MnFe2Pt2Ni5 (C2/m), Mo substituting for Fe, 1 in 6 / HSE06 / density of states within about 0.4 eV of the Fermi level 0.343 states/eV per atom / spin polarisation near the Fermi level -7.12 % / net spin moment of the cell 42.25 μB / largest spin moment on one atom 3.902 μB
SnHgS(11-20) surface (P3m1), 9.9-Å-thick slab / HSE06 (remark: doubtful: it includes the strain energy of another functional's geometry) / surface energy 0.01 J/m2
Mo3VSeTe7 (P3m1), I substituting for Te (site 6 of 7), 1 in 21 / r2SCAN+rVV10 (remark: doubtful: the moment doesn't fit the electron count, so bands are partly filled on this k-mesh) / net spin moment of the cell 3.75 μB / largest spin moment on one atom 1.488 μB
KAs4O6Br (P6/mmm), Cd substituting for As, 1 in 12 / PBEsol / substitution energy 2.30 eV
ordered Cd0.5Zn0.5O (Pna2_1) / r2SCAN+D3(BJ)-ATM / volume 13.7 Å³/atom
AuBa (Pnma) / vdW-DF3-opt1 / density of states within about 0.4 eV of the Fermi level 0.650 states/eV per atom
Ga6NAs4Sb (Cm), neutral As-site vacancy (site 2 of 4), simulation box of 36 atoms / r²SCAN / mean outward shift of the defect site's first shell of neighbours -0.425 Å / largest shift of a host atom 1.291 Å
Al6Ni2RhPt3 (I4mm) / r2SCAN+rVV10 / volume 13.3 Å³/atom
Zn2Au2Pd5 (C2/m), neutral Pd-site vacancy (next to 3 Au, 6 Pd and 3 Zn), simulation box of 36 atoms / HSE06 / density of states within about 0.4 eV of the Fermi level 0.300 states/eV per atom
InTi3 (Fm-3m), neutral In on the Ti site (next to 4 In and 4 Ti), simulation box of 32 atoms / r2SCAN+rVV10 / density of states within about 0.4 eV of the Fermi level 0.832 states/eV per atom / spin polarisation near the Fermi level -17.13 % / largest spin moment on one atom 1.585 μB
Au4Si(110) surface (I-42m), 12.0-Å-thick slab / PBEsol / work function 4.60 eV
AlAg(001) surface (Fd-3m), 6.0-Å-thick slab / LDA / surface energy 1.25 J/m2
NiLi2O2, thin film exposing the (0001) face, thickness of about 10 Å, with substitution of the outermost Li by Ag / HSE06 / net moment 0.40 μB/atom
Ti2GaC MAX phase (P63/mmc), Si substituting for C, 12.5% Si / r2SCAN+D3(BJ) / density of states within about 0.4 eV of the Fermi level 0.392 states/eV per atom
Au5Zn2 (C2/c), (001) surface, 3.7 Å film / r2SCAN+D3(BJ)-ATM / work function 4.55 eV
FePd3 (R-3m) / SevenNet-l3i5 (machine-learned potential) / energy of formation -0.08 eV/atom; vs experimental value: FePd3 (Pm-3m): formation enthalpy -63.99 kJ/mol (high-temperature direct synthesis calorimetry)
Sn2SiGe (P63mc) / PBEsol / energy of formation 0.07 eV/atom
ScCu2Si2 (P4/nmm) / PBEsol / density of states within about 0.4 eV of the Fermi level 0.306 states/eV per atom
GaZr2C (R3m) / PBEsol / elastic constant C13 68.26 GPa / elastic constant C33 237.2 GPa / elastic constant C44 76.70 GPa / Poisson's ratio (Hill average) 0.233 / longitudinal speed of sound in a polycrystal 6.157 km/s / transverse speed of sound in a polycrystal 3.634 km/s
CrMo2TaN2 (P4mm), W substitutional on Ta, substitution level 1/4 / PBEsol+DMFT / largest lasting moment of a d shell in the paramagnet 1.833 μB / largest instantaneous moment of a d shell 2.502 μB
Cu3Au13 (Amm2), neutral Au-site vacancy (site 5 of 7), simulation box of 32 atoms / HSE06 / density of states within about 0.4 eV of the Fermi level 0.217 states/eV per atom
RhMn3Nb2 (P6_3/mmc), neutral Nb on the Rh site, vs. pure elements, 36 atoms/cell / AM05 (remark: doubtful: it includes the strain energy of another functional's geometry) / defect formation energy 1.51 eV
Ti5NbC2N4 (P3m1) / r²SCAN / lattice constant a 3.031 Å / lattice constant c 14.95 Å
Co6Ni5 (P-1) / HSE06 / calculated band gap 0.00 eV
GaSc3(10-10) surface (P6_3/mmc), 10.7-Å-thick slab / MS0 / density of states within about 0.2 eV of the Fermi level 1.415 states/eV per atom
PbBrI (Pnma), (001) surface, 10.6 Å film / PBEsol (remark: doubtful: the cell's symmetry or starting geometry may have kept it from a lower structure) / surface energy 0.25 J/m2
Al4In4P7As (P2), Sn substitutional on P (site 3 of 5), substitution level 1/14 / GAM (remark: doubtful) / net spin moment of the cell 0.110 μB / largest spin moment on one atom 0.025 μB
NpCu2Ge2 (I4/mmm) / PBEsol+SOC / density of states within about 0.2 eV of the Fermi level 1.173 states/eV per atom / largest spin moment on one atom 3.272 μB / largest orbital moment on one atom, in size 3.360 μB; vs experimental value: ordered moment 1.2 μB (ThCr2Si2 type, for Np)
V7Si(100) surface (I4/mmm), 8.4-Å-thick slab / PBEsol / density of states within about 0.2 eV of the Fermi level 1.343 states/eV per atom
Ti10ON (P-1) / MACE-MPA-0 (machine-learned potential) / volume 14.9 Å³/atom
Cu3NiCo2 (P3m1) / PBEsol / energy of formation 0.08 eV/atom
AuBa2O2I(11-20) surface (R-3m), 10.8-Å-thick slab / revTPSS (remark: doubtful: it includes the strain energy of another functional's geometry) / surface energy 0.39 J/m2